Calculated properties

W₄CrN₅ (space group #38), point defect O_N (site 3 of 5), dopant: O, 20%; DFT-PBE; N(E) within ~0.4 eV of E_F 0.514 states/eV per atom; spin polarisation in the vicinity of the Fermi level 13.71 %; net μ_spin per cell 2.741 Bohr magnetons; largest atomic spin magnetic moment 2.609 Bohr magnetons
zincblende Si₀.₅Ge₀.₅ (space group #216); revTPSS; calculated energy band gap 0.56 eV [observed: Si0.5Ge0.5 (alloy, amorphous): optical gap = 1.43 eV (film, hydrogenated a-Si,Ge:H, about 50 at.% Ge, magnetron sputtered, Tauc plot)]
In2AlP2Sb (space group P-3m1), (11-20) surface, 7.6 Å film; DFT-r2SCAN; E_surf 0.30 J m-2
ordered NiGe₀.₅Si₀.₅ (space group #31); SevenNet-0 (machine-learned potential); V/N 12.9 Å³ per atom
Cs₂CdS₂O₆ (space group #166); DFT-PBEsol; static ε_r 7.8
ordered Hg₀.₅Zn₀.₅Se (space group #186); DFT-PBE; V/N 27.0 Å³ per atom
ordered SnS₀.₅Se₀.₅ (space group #26), 2D sheet, 4 monolayers; rev-vdW-DF2 (remark: doubtful); cleaving energy 0.48 J m-2
Mg₂AgZn (space group #225); DFT-PBE; calculated energy band gap 0.00 eV
face-centered cubic elemental silver (111), d_slab = 12.0 Å; DFT-PBE; workfunction 4.48 eV [observed: work function = 4.6 eV (fcc, (111) face, 300 K, UPS secondary electron cutoff)]
Zr₂CoNiIn (space group #65); DFT-PBEsol; N(E) within ~0.4 eV of E_F 0.713 states/eV per atom
rock-salt PbSe (space group Fm-3m), (110) surface, 10.7 Å film; DFT-r2SCAN; conduction band minimum below the vacuum level 4.26 eV [observed: PbSe (Fm-3m): electron affinity = 4.2 eV]
Co₂NiSi₆ (112̄0) (space group #164), d_slab = 7.5 Å; DFT-PBEsol; E_surf 1.85 J m-2
ordered Mo₀.₇₅W₀.₂₅Si₂ (010) (space group #71), d_slab = 7.8 Å; DFT-PBEsol; E_surf 2.64 J m-2
Al6As3SbP2 (space group Cm), neutral Sb-on-P antisite, 36-atom cell; DFT-PBEsol; average nearest-neighbor outward relaxation at the defect site 0.207 Å; largest displacement magnitude among host-lattice atoms 0.223 Å
SnGe3 (space group P3m1), P substituting for Sn, 11.1% P; DFT-r2SCAN; lattice parameter a 4.140 Å; length of lattice vector c 6.841 Å; average of the 4 shortest interatomic distances from the doping site 2.426 Å; change in cell volume per atom -1.621 %
SnGeSi₄ (space group #2); DFT-PBEsol; density 3.736 g/cm^3; average nearest-neighbour interatomic distance 2.392 Å; lattice parameter a 6.904 Å; unit-cell parameter b 6.910 Å; length of lattice vector c 6.920 Å; mean separation ⟨d⟩ between germanium and its 4 closest neighbors 2.457 Å
Cd₂Zn₃Se₄Te (100) (space group #44), d_slab = 8.5 Å; DFT-PBE; calculated energy band gap 1.42 eV
titanium monosilicide (space group #65), point defect Si_Ti⁰, 32-atom simulation cell, Ti-rich chemical potentials; DFT-PBE; defect formation enthalpy ΔH_f 2.29 eV
Ti3NbCo8 (space group P-4m2), neutral Ti vacancy (next to 12 Co, 2 Nb and 2 Ti), 24-atom cell; DFT-PBEsol; average nearest-neighbor outward relaxation at the defect site -0.033 Å; largest displacement magnitude among host-lattice atoms 0.268 Å
B1 rubidium hydride (110), d_slab = 4.2 Å; TPSS; ionization potential 3.38 eV
ordered Mg₀.₅Zn₀.₅O (space group #31), +1% biaxial strain in the (001) plane, {100} in the parent tetragonal cell; DFT-PBEsol; calculated largest energy gap near the Fermi level 1.706 eV; calculated E_LUMO − E_HOMO 1.706 eV [observed: Mg0.5Zn0.5O (alloy): band gap = 4.5 eV (film)]
ordered Ga₀.₂Al₀.₈As (112̄0) (space group #160), d_slab = 4.1 Å; PBE+D3(BJ); ionization potential 5.64 eV
ordered Cd₀.₅Zn₀.₅Te (112̄0) (space group #160), d_slab = 9.0 Å; DFT-r2SCAN; conduction band minimum below the vacuum level 3.62 eV
MgAg₂ (space group #12); DFT (LDA) (remark: doubtful: it includes the strain energy of another functional's geometry); formation energy -0.12 eV/atom